DFT results

We ran PET-OMAD-S (machine-learned potential) on Sn4ZnPt2 (space group R-3m, #166) and found that its formation energy from the elements is -0.4 eV per atom.
When C4H16B5NO11 (space group P1, #1) (-1.5% biaxial strain parallel to (001)) is calculated with HSE06+D3, the distance from boron to the furthest atom in its first coordination sphere is 1.479 Å.
We ran PET-OMat-S (machine-learned potential) on MnCsBr3 (space group P6_3/mmc, #194) (+2% biaxial strain parallel to (0001)) (remark: not the ground state) and found that its V/N is 36 Å³ per atom. Experimentally, unstrained MnCsBr3 (P63/mmc) has a volume of 32.76 Å³/atom (diffraction).
We ran r2SCAN on BiY2Te (space group Fd-3m, #227) and found that its a is 12.49 Å, its density is 7.005 g/cm3 and its avg. NN distance r_NN is 3.117 Å.